Calculated properties

With GFN1-xTB (tight binding), we obtain for Pb4 Se5 Sn1 [I4/mmm] (uniaxial [001] strain of +1.6%) a volume per atom of 26 Å³/atom. In the lab, CuCl (P63mc) shows a volume of 21.25 Å³/atom (diffraction). Calculations on wurtzite copper(I) chloride [P6_3mc] with DFT-PBEsol yield a volume per atom of 18 Å³/atom. Calculations on NbAsP [Cm] (at 4 GPa) with PET-MAD-S 1.6 (machine-learned potential) yield a volume per atom of 17 Å³/atom. With revPBE+D3(BJ), we obtain for Ca2 Cl7 K3 [I4/mmm] a volume per atom of 31 Å³/atom. Calculations on InGa2AlO6 [Cm] (+2% uniaxial strain along [010]) with DFT-PBEsol yield a volume per atom of 11 Å³/atom. Calculations on Cr3 Li4 Mn3 O12 [F222] with PBE+U yield a volume per atom of 10 Å³/atom. With DFT-PBEsol, we obtain for Na2NCl [P-6m2] a volume per atom of 19 Å³/atom. Measurements on unstrained Ti2N (I41/amd) find a volume of 12.58 Å³/atom (diffraction). With GFN1-xTB (tight binding), we obtain for delta′-dititanium nitride [I4_1/amd] ((001)-plane biaxial strain: -1.5%) a volume per atom of 12 Å³/atom. Calculations on Al3 N1 P2 [P3m1] with rSCAN yield a volume per atom of 17 Å³/atom. Calculations on Ge3 Si1 [P-6m2] with Tersoff (force field) yield a volume per atom of 22 Å³/atom. Experimentally, Cu3NbS4 (P-43m) has a volume of 20.80 Å³/atom (294 K, diffraction). Calculations on sulvanite copper niobium sulfide with DFT-PBEsol yield a volume per atom of 20 Å³/atom. With DFT-PBE, we obtain for Ca1 O6 Sr1 Ti2 [I-42m] ((001)-plane biaxial strain: -4.5%) a volume per atom of 11 Å³/atom. Calculations on Ge1 Li1 O5 P1 [Pnma] with DFT (LDA) yield a volume per atom of 10 Å³/atom. With DFT-PBEsol, we obtain for Ag1 Au2 Hf1 Zr5 [Fmm2] ((001)-plane biaxial strain: +1.5%) a volume per atom of 21 Å³/atom. Calculations on Pt1 Ru11 [Pmm2] with PET-OMat-S (machine-learned potential) yield a volume per atom of 14 Å³/atom. Calculations on Hg6SeS2Te3 [P31m] (-1.5% biaxial strain in the (10-10) plane) with PET-OMAD-S+D3(BJ) (machine-learned potential) yield a volume per atom of 29 Å³/atom. With DFT-PBE, we obtain for Ag2 Al1 Cu2 [Immm] ((100)-plane biaxial strain: -2.4%) a volume per atom of 15 Å³/atom. Calculations on PdFe [P-3m1] with EAM (force field) yield a volume per atom of 13 Å³/atom. With DFT-r2SCAN, we obtain for HfMo2VO8 [P-4m2] a volume per atom of 12 Å³/atom. Calculations on Ca1 Cd1 O4 Zn2 [Amm2] ((010)-plane biaxial strain: +1.5%) with DFT-PBEsol yield a volume per atom of 15 Å³/atom. Calculations on Lu1 O8 Sc1 Ta2 [P2] with MACE-MPA-0 (machine-learned potential) yield a volume per atom of 12 Å³/atom. Calculations on Al2 In1 N5 Sc2 [R-3m] with PET-MAD-S 1.6 (machine-learned potential) yield a volume per atom of 10 Å³/atom. Calculations on MgZn2O3 [Cm] with rigid-ion Morse (force field) yield a volume per atom of 12 Å³/atom. Calculations on Hg3 S2 Te1 [P3m1] with DFT-PBEsol yield a volume per atom of 28 Å³/atom. Experiment gives MgSiO3 (P21/c) a volume of 10.46 Å³/atom (diffraction). Calculations on clinoenstatite (magnesium metasilicate) [P2_1/c] with rigid-ion Morse (force field) yield a volume per atom of 11 Å³/atom. Calculations on Hf1 O6 Ru1 Sr2 [I4/m] ((100)-plane biaxial strain: -2%) with DFT-PBE yield a volume per atom of 13 Å³/atom. Calculations on Ag2 Al9 Cu1 [P4/mmm] ((001)-plane biaxial strain: +0.8%) with EAM (force field) yield a volume per atom of 16 Å³/atom. When unstrained CdTe (F-43m) is measured, the volume is 34.01 Å³/atom (diffraction). With DFT-PBEsol, we obtain for wurtzite CdTe [P63mc] (+0.8% biaxial strain in the (0001) plane) a volume per atom of 34 Å³/atom. Calculations on YScIn2N4 [C2/m] with DFT-PBE yield a volume per atom of 13 Å³/atom. Experiment gives Mo1 Ni4 (I4/m) a volume of 11.66 Å³/atom (diffraction). With DFT-PBEsol, we obtain for Mo1 Ni4 [I4/m] a volume per atom of 11 Å³/atom. Calculations on Nb1 O8 Ta3 [Immm] with PET-OMat-S (machine-learned potential) yield a volume per atom of 12 Å³/atom. Calculations on Sr4HgCdGe2 [R-3m] (-1% biaxial strain in the (11-20) plane) with DFT-PBEsol yield a volume per atom of 28 Å³/atom.